DFT-HSE06 predicts that Mg3Y4Ag [P4/mmm] has a D(E) averaged from about 0.2 eV below to about 0.2 eV above EF of 0.682 states/eV per atom.
optPBE-vdW gives AuSbS₂ [Pnma, No. 62] (at 3 GPa) a median energy of optical excitations of 2.978 eV.
PET-OMat-S (machine-learned potential) predicts that InPt₃Mg₄ [P4/mmm, No. 123] has a G_Hill of 41.09 GPa, a modulus of elasticity (Hill average) of 107.9 GPa, an elastic modulus C11 of 144.3 GPa, an elastic modulus C12 of 69.25 GPa, an elastic modulus C13 of 81.11 GPa and an elastic modulus C33 of 114.4 GPa.
DFT-PBEsol gives Mo₄W₂Nb [C2/m, No. 12] (-1.6% uniaxial strain along [001]) a D(E) averaged from about 0.2 eV below to about 0.2 eV above EF of 0.489 states/eV per atom and a σ (uniaxial, tension positive) of -5.288 GPa.
DFT-PBEsol gives AlZnAgPd [P4₂/mmc, No. 131] (remark: doubtful) a D(E) averaged from about 0.4 eV below to about 0.4 eV above EF of 0.250 states/eV per atom and an E − E(F4̄3m ordering) of 0.360 meV per atom.
DSH predicts that Hg₂KCl₅ [Immm, No. 71] has a theoretical smallest direct gap of 3.289 eV.
DFT (LDA) gives CrNb2CN2 [P-3m1] a volume of 10.0 Å³ per atom.
r2SCAN+D3(BJ) gives S [R-3m] (remark: doubtful) a volume of 21.5 Å³ per atom. As measured, S (Fddd) has a volume of 26.15 Å³/atom (293 K, diffraction).
rev-vdW-DF2 gives MnHgF₆ [C2/m, No. 12] an E_form of -2.03 eV atom⁻¹.
DFT-r2SCAN gives RuBa₂N₂ [I4/mmm, No. 139] a cell length a of 4.166 Å, a lattice parameter c of 13.07 Å, a D_calc of 5.912 g cm⁻³ and a mean nearest-neighbour distance of 2.251 Å.
PBEsol+SOC gives Co₂RhLiC [P4/mmm, No. 123] a D(E) averaged from about 0.2 eV below to about 0.2 eV above EF of 0.946 states/eV per atom, a maximum local spin moment of 0.910 μB and a maximum absolute m_orb over all atomic sites of 0.030 μB.
MS0 predicts that Al₄CuCoTi₂ [R3̄m, No. 166] (+1% biaxial strain in the (11-20) plane) has a theoretical band gap of 0.00 eV.
DFT-HSE06 gives ordered YTe₀.₅S₀.₅ [R3m, No. 160] an E_form of -1.92 eV atom⁻¹.
PET-OMat-S (machine-learned potential) predicts that PdScAs₂ [P4/nmm, No. 129] has an elastic modulus C44 of 39.19 GPa, a νH of 0.340, a longitudinal wave velocity of the polycrystalline aggregate of 4.462 km/s, a transverse sound velocity vt of the polycrystalline aggregate of 2.199 km/s and a θD from elastic constants of 280.3 K.
DFT-r2SCAN predicts that Zr₅HfC₃N₃ [Cm, No. 8] (-2.4% biaxial strain in the (001) plane) has a theoretical band gap of 0.00 eV.
HISS gives In₄Al₂Ba₃ [C2/m, No. 12] a theoretical band gap of 0.00 eV.
DFT-HSE06 gives ordered Mg₀.₂₅Cd₀.₇₅S₀.₅Se₀.₅ [R3m, No. 160] a theoretical band gap of 1.95 eV.
rVV10 predicts that bismuthyl fluoride [R3̄m, No. 166] (+3% shear strain between [1-100] and [0001]) (remark: doubtful) has a directionally averaged hole effective mass (harmonic mean) of 1.661 m0.
PBEsol+D3(BJ) predicts that calcium silicon nitride [I4̄2d, No. 122] has a lowest zone-centre optic mode frequency (negative when imaginary) of 186.4 1/cm.
r2SCAN+rVV10 predicts that RbK2Cu3P2 [R-3m] has a directionally averaged hole effective mass (harmonic mean) of 0.750 m0.
DFT-r2SCAN predicts that a nanosheet of Sb₂SeS₂ (-1.5% biaxial strain in its plane) has a mean nearest-neighbour distance of 2.523 Å, a thickness t measured between outermost atomic centres of 5.391 Å, a shortest Sb nearest-neighbour distance of 2.426 Å and a maximum distance from Sb to its first-shell neighbors of 3.181 Å.
DFT-PBEsol predicts that SnCaCl₆ [P312, No. 149] has a volume of 25.9 Å³ per atom.
DFT (LDA) predicts that C₁₀H₆B₂F₄N₄ [C2/m, No. 12] (at 4 GPa) has an electron effective mass m* of 3.56 m0.
DFT-HSE06 gives GeSi₅ [C222, No. 21] (+3% biaxial strain in the (001) plane) a volume of 21.2 Å³ per atom.